Task: estimate the r2SCAN result for Rb2SnF6 (rubidium hexafluorostannate) (P-3m1, no. 164).
Answer: volume per atom 17 Å3/atom

Task: estimate the r2SCAN result for the (110) surface of hydrophilite (calcium chloride).
Answer: surface energy γ 0.3 J/m2

Q: What does r2SCAN+rVV10 give for vacancy-ordered double perovskite rubidium hexachlorozirconate?
A: The volume per atom is 28 Å3/atom.
Experimentally, it has a volume of 29.29 Å³/atom (diffraction).

Task: estimate the r2SCAN result for BaRh2O4 (C2/m) (no spin).
Answer: volume per atom 14 Å3/atom

Task: estimate the PBEsol result for Re2NaO6 (P4/mmm, no. 123).
Answer: formation enthalpy -1.8 eV/atom

Task: estimate the PBEsol, on the structure from r2SCAN+rVV10 result for HgPtC2N2 (Pmn21, no. 31).
Answer: electronic dielectric constant calculated with PBEsol 7.71

Q: What does r2SCAN+rVV10 give for IrRuBr6 (P-31m, no. 162)?
A: The D_calc is 5.96 g/cm³ and the E_coh is 3.25 eV/atom.

Task: estimate the HSE06 result for MnCN2 (manganese carbodiimide) (Fdd2, no. 43).
Answer: calculated direct gap Eg^dir 4.50 eV